DFT results

Formula, Space group, System, experiment, Method, Remark, Result
ordered Hf0.5Zr0.25Ti0.25O2, "P-42m, tetragonal", -, -, PBE+U, -, calculated band gap 3.71 eV
B27 titanium monosilicide(001), -, 10.0 Å film, -, r2SCAN, -, density of states within about 0.2 eV of the Fermi level 0.770 states/eV per atom
SnS2, I41/amd, "Al substituting for Sn, 1 in 8", -, PBE, -, lattice constant a 7.391 Å; lattice constant c 10.49 Å; mean distance from the doped site to its 6 nearest neighbours 2.463 Å; change in volume per atom -2.494 %
Zr2Sn2S3Se5, P1, "Br substituting for Se (site 4 of 5), 1 in 10", -, PBE+D3(BJ), -, lattice constant a 3.739 Å; lattice constant b 6.493 Å; lattice constant c 12.55 Å; mean distance from the doped site to its 3 nearest neighbours 2.882 Å; change in volume per atom 0.979 %
Sc2Si3N4O3, P-421m, -, -, revPBE, -, calculated band gap 2.52 eV
AgGaNBr, R3m, "(11-20) surface, 8.3 Å film", -, PBEsol, -, mean distance to the nearest neighbour 2.082 Å; distance between the film's outermost nuclei 9.963 Å; shortest distance between two atoms 1.854 Å
Ga4Al2P3N3, C222, -, -, PBEsol, -, volume 15.0 Å³/atom
TiFe, Pm-3m, "neutral Fe vacancy, 32-atom cell, Ti-rich", -, PBEsol, doubtful: it includes the strain energy of another functional's geometry, formation energy 1.13 eV
ε-gallium(II) selenide, -, "iron incorporated on the gallium sublattice (site 2 of 2), 1 in 16", undoped GaSe (P-6m2): band gap = 2.0 eV (300 K), r²SCAN+D3(BJ), "doubtful: the moment doesn't fit the electron count, so bands are partly filled on this k-mesh", calculated widest gap near the Fermi level 0.399 eV; calculated gap between filled and empty levels 0.000 eV
ordered InSb0.5As0.5, "P-4m2, tetragonal", "neutral indium vacancy defect, 32-atom cell, from the pure elements", -, LDA, doubtful: it includes the strain energy of another functional's geometry, formation energy 2.46 eV
TlInTe5, "I-4, tetragonal", "neutral tellurium vacancy defect (4-fold site), 28-atom cell", -, PBEsol, -, mean outward shift of the defect site's first shell of neighbours -0.226 Å; largest shift of a host atom 0.234 Å
ordered Hf0.5Zr0.5Se2, "P21/m, monoclinic", "atomically thin sheet, 2 layers", -, optB88-vdW, doubtful, electron effective mass 0.36 m_e